Formula; Symmetry; System; Method; Remark; Result; measured
TiSnSe2Te2; P2/m; sheet, 1-layer; HSE06+D3(BJ); -; calculated bandgap energy 0.0 eV; -
W2Ti3V3Si8; Pmm2; Mn_W center (next to 6 Si, 2 Ti and 4 W), substitution level 1/4; PET-OMat-S (machine-learned potential); -; substitution energy -0.5 eV; -
HfSb2; I4/mcm; Ti_Hf center, substitution level 1/8; GGA-PBEsol; -; substitution energy 0.1 eV; -
Ni3Cu2Ga; Cmmm; -; BEEF-vdW; -; calculated bandgap energy 0.0 eV; -
CsCrTe2; R-3m; -; r²SCAN; -; largest atomic spin magnetic moment 3.418 μB; -
Hg3SeTe2; Imm2; (010) slab, 13.6 Å thin film; HSE; doubtful: it includes the strain energy of another functional's geometry; surface energy per unit area 0.1 J/m²; -
Pd2In3; P-3m1; -; HSE; doubtful; electronic DOS in a window of about ±0.4 eV centered on the Fermi energy 0.272 states/eV per atom; -
In2Te3; C2/m; sheet, 1-layer; rVV10; -; ionisation energy 5.0 eV; -
galena (PbS); Fm-3m; -; rev-vdW-DF2; -; "stiffness matrix element C44 44.59 GPa; polycrystalline Poisson's ratio ν (Hill average) 0.256; v_L (polycrystal) 3.598 km s⁻¹; aggregate shear-wave velocity V_S 2.061 km s⁻¹; Debye temperature derived from elastic moduli 226.6 K"; C44 = 23 GPa (300 K), Poisson's ratio = 0.27 (cubic, polycrystal, 293 K), longitudinal speed of sound = 3.77 km/s (galena, mean value for mineral), transverse speed of sound = 1900 m/s (300 K, ultrasonic pulse-echo), Debye temperature = 228 K
SrAg2Te2; C2/c; (010) slab, 8.8 Å thin film; SevenNet-0 (machine-learned potential); -; surface energy per unit area 0.4 J/m²; -
In4SbSe3; I4/mmm; (100) slab, 14.7 Å thin film; HSE; -; WF 4.2 eV; -
LaNi2SnP; P4/nmm; (100) surface, 6.4 Å film; r²SCAN; -; electronic DOS in a window of about ±0.2 eV centered on the Fermi energy 0.567 states/eV per atom; -
C54-TiSi2; -; Mg_Ti center, 12.5% Mg doping; r²SCAN; -; "lattice constant a 4.782 angstrom; unit-cell parameter b 8.290 angstrom; unit-cell edge length c 8.608 angstrom; mean dopant-site bond length (CN = 10) 2.782 angstrom; change in average atomic volume 1.863 %"; -
Ti2W4CN5; P3m1; B_C center, substitution level 1/4; HSE; -; electronic DOS in a window of about ±0.4 eV centered on the Fermi energy 0.322 states/eV per atom; -
Cu2In; Fd-3m; neutral V_Cu center, indium-rich, 24 atoms/cell; PET-MAD-S 1.6 (machine-learned potential); -; ΔE_f 0.7 eV; -
WCr2; Fd-3m; Ni_Cr center, substitution level 1/16; HSE; doubtful: it includes the strain energy of another functional's geometry; substitution energy -1.0 eV; -
Ag3Cu; R-3m; (11-20) slab, 12.7 Å thin film; GGA-PBEsol; -; electronic DOS in a window of about ±0.2 eV centered on the Fermi energy 0.297 states/eV per atom; -
PtAg; R-3m; (10-11) slab, 9.6 Å thin film; HSE; -; WF 4.7 eV; -
Y3RhIn2Al3; P-62m; -; HSE12; doubtful; electronic DOS in a window of about ±0.2 eV centered on the Fermi energy 0.285 states/eV per atom; -
In2Ga2PAs3; Pm; Sn substituting for As (site 6 of 6), 1 in 12; LDA; -; calculated gap between the highest occupied and lowest unoccupied levels 0.000 eV; -
YCu2Si2; I4/mmm; -; OFR2; doubtful: it includes the strain energy of another functional's geometry; formation energy from the elements -0.6 eV atom⁻¹; -
PdSe2; P21/c; Co_Pd center, substitution level 1/12; HSE; -; calculated gap between the highest occupied and lowest unoccupied levels 0.000 eV; -
Sc3Cu2Al; P4/mmm; -; GGA-PBEsol; -; "electronic DOS in a window of about ±0.2 eV centered on the Fermi energy 0.661 states/eV per atom; Voigt–Reuss–Hill shear modulus 47.69 GPa; Hill-averaged Young's modulus 121.9 GPa; stiffness matrix element C11 137.0 GPa; stiffness matrix element C12 62.36 GPa; stiffness matrix element C13 75.62 GPa"; -
V5Mo; Cmmm; (100) surface, 8.5 Å film; GGA-PBEsol; -; electronic DOS in a window of about ±0.2 eV centered on the Fermi energy 1.391 states/eV per atom; -